Computed values

Q: What does r²SCAN give for In6N4PAs in P3m1 (-2% biaxial strain in the (0001) plane)?
A: The average in-plane normal stress (+ tensile, − compressive) is -3.982 GPa.

Q: What does PET-OMat-S (machine-learned potential) give for L12 TiCo₃ in Pm-3m, #221 (+1.5% equibiaxial strain in (110))?
A: The cell volume per atom is 11.6 Å³ per atom.
In experiments on unstrained TiCo3 (Pm-3m), the volume is 11.38 Å³/atom (diffraction).

Q: What does PET-MAD-S 1.6+D3(BJ) (machine-learned potential) give for NaAu₃HfTe₄ in P-43m, #215 ((001) biaxial strain, ε_∥ = +3.6%, ε_⊥ = 0)?
A: The strain-induced change in total energy is 21.23 meV atom⁻¹ and the average in-plane normal stress (+ tensile, − compressive) is 2.765 GPa.

Task: estimate the GGA-PBEsol result for Mn2Ga2Si in P-3m1 (-1% biaxial strain in the (0001) plane).
Answer: electronic density of states near the Fermi level (within about 0.2 eV) 0.629 states/eV per atom, spin polarisation in the vicinity of the Fermi level 27.20 %, maximum atom-resolved spin moment 1.740 μ_B, magnetocrystalline anisotropy energy (positive for an easy axis) 0.139 meV atom⁻¹, magnetocrystalline anisotropy energy density (positive for an easy axis) 1.641 MJ/m³ and local orbital moment on the most magnetic species 0.025 μ_B

Q: What does r2SCAN-L give for Fe2AlSi in P4/mmm?
A: The cell volume per atom is 10.8 Å³ per atom.

Task: estimate the r2SCAN+D3(BJ) result for Zr₄In₂AlGa in Cmmm, #65.
Answer: electronic density of states near the Fermi level (within about 0.4 eV) 0.595 states/eV per atom

Q: What does PET-OMAD-S (machine-learned potential) give for GaAl₅As₆ in Pmm2, #25 (-1.2% equibiaxial strain in (001))?
A: The strain-induced change in total energy is 2.050 meV atom⁻¹ and the average in-plane normal stress (+ tensile, − compressive) is -1.211 GPa.

Task: estimate the LDA result for SiCl₄ in I-43m, #217 (pressurized to 0.5 GPa).
Answer: electron band mass 0.67 m_e

Q: What does HSE give for Ti₂IrAl₅ in C2/m, #12?
A: The cell volume per atom is 15.3 Å³ per atom.

Task: estimate the PBEsol+D3(BJ) result for GaAlS3 in Cmc21.
Answer: theoretical VBM–CBM gap 2.52 eV

Q: What does MACE-MPA-0 (machine-learned potential) give for LiZn₂GaO₄ in I-42m, #121?
A: The lowest zone-centre optic mode frequency (negative when imaginary) is 147.6 1/cm.

Q: What does WC give for MnSn₂ in I4/mmm, #139 (remark: not the ground state)?
A: The electronic density of states near the Fermi level (within about 0.2 eV) is 0.791 states/eV per atom, the average Fermi velocity is 5.205 10⁵ m/s, the spin polarisation in the vicinity of the Fermi level is -33.48 % and the maximum atom-resolved spin moment is 3.255 μ_B.
In experiments on MnSn2 (I4/mcm), the ordered moment is 2.33 μB (for Mn, neutron diffraction).

Q: What does LDA give for Sc6CoSe2 in P-62m?
A: The theoretical VBM–CBM gap is 0.00 eV.

Q: What does PBEsol+D3 give for BeSe₂ in C2/m, #12 (pressurized to 2 GPa)?
A: The cell volume per atom is 17.7 Å³ per atom.

Q: What does GLLB-SC give for ZrSnSe₂S₂ in P-4, #81 (+1.6% equibiaxial strain in (110)) (remark: doubtful)?
A: The directionally averaged hole effective mass (harmonic mean) is 1.761 m_e.

Q: What does HSE give for PdCuSn₄ in P4/mmm, #123 (uniaxial strain ∥ [001]: +1.5%)?
A: The cell volume per atom is 22.6 Å³ per atom.

Task: estimate the rev-vdW-DF2 result for PtSnSe₃ in P1, #1 (Cm ordered phase).
Answer: cell volume per atom 23.9 Å³ per atom

Task: estimate the LDA result for TiCoNi₂ in P4/mmm, #123 (+2% equibiaxial strain in (001)).
Answer: electronic density of states near the Fermi level (within about 0.2 eV) 1.083 states/eV per atom, average Fermi velocity 1.826 10⁵ m/s, spin polarisation in the vicinity of the Fermi level -21.60 % and maximum atom-resolved spin moment 0.258 μ_B

Task: estimate the SCAN result for K₂Na₃Br₅ in C2/m, #12 (remark: doubtful).
Answer: directionally averaged hole effective mass (harmonic mean) 1.377 m_e

Q: What does mBJ give for Rb₄WO₅ in I4, #79 (in the Cs₄WO₅ lattice)?
A: The theoretical VBM–CBM gap is 4.87 eV.

Task: estimate the revTPSS result for NaLiBeGeSe₄ in I-4, #82.
Answer: directionally averaged hole effective mass (harmonic mean) 0.659 m_e

Task: estimate the SOGGA result for wurtzite-stannite Ag₂HgSnSe₄ (uniaxial strain ∥ [001]: -2%).
Answer: strain-induced change in total energy 1.949 meV atom⁻¹ and σ_uniaxial (tensile > 0) -1.140 GPa

Task: estimate the TM result for VRu₂TiN₄ in P3m1, #156 (remark: doubtful: the average over energy may be far from the value at the Fermi level itself, and can even change the other way).
Answer: electronic density of states near the Fermi level (within about 0.2 eV) 0.416 states/eV per atom

Task: estimate the GGA-PBEsol result for MgCdRh8Zn4Si2 in I4/mmm.
Answer: elastic stiffness coefficient c33 263.2 GPa, elastic stiffness coefficient c44 106.8 GPa, Hill-averaged Poisson ratio 0.301, longitudinal wave speed c_L in a polycrystal 5.659 km s⁻¹, transverse elastic wave velocity in the polycrystal 3.022 km s⁻¹ and Debye temperature from elastic wave velocities 422.9 K

Q: What does MS-PBEl give for C24H16F4I2N2 in P-1 (remark: doubtful: the k-points may have missed a band edge, or a crossing of bands)?
A: The electron band mass is 7.34 m_e.

Q: What does PBEsol+U give for V2AgO6 in P-1 (at 8 GPa)?
A: The maximum atom-resolved spin moment is 0.001 μ_B.

Task: estimate the r2SCAN+D3(BJ) result for Po₂As₂Se in R-3m, #166.
Answer: formation energy from the elements 0.01 eV/atom

Task: estimate the GGA-PBEsol result for Sn₃Ge₁₂Si in R3m, #160 (remark: without LO-TO splitting).
Answer: highest Γ-point phonon frequency 367 1/cm

Q: What does LDA give for CoPt in P4/mmm, #123 (in the RuPt lattice)?
A: The net magnetic moment μ is 1.11 μ_B/atom.
Measurements on unstrained CoPt (P4/mmm) find a net moment of 1.2 μB/atom.

Q: What does r²SCAN give for L12 Ni3Sn in Pm-3m (-2.4% uniaxial strain along [001])?
A: The cell volume per atom is 12.5 Å³ per atom.
In experiments on unstrained Ni3Sn (Pm-3m), the volume is 13.03 Å³/atom (diffraction).

Q: What does HSE06+D3(BJ) give for C₁₀H₆Tl₂F₄N₄ in C2/m, #12 (pressurized to 2 GPa)?
A: The cell volume per atom is 11.2 Å³ per atom.

Q: What does PET-OMat-S (machine-learned potential) give for Sc₄CP₂ in I4/mmm, #139?
A: The formation energy from the elements is -0.98 eV/atom.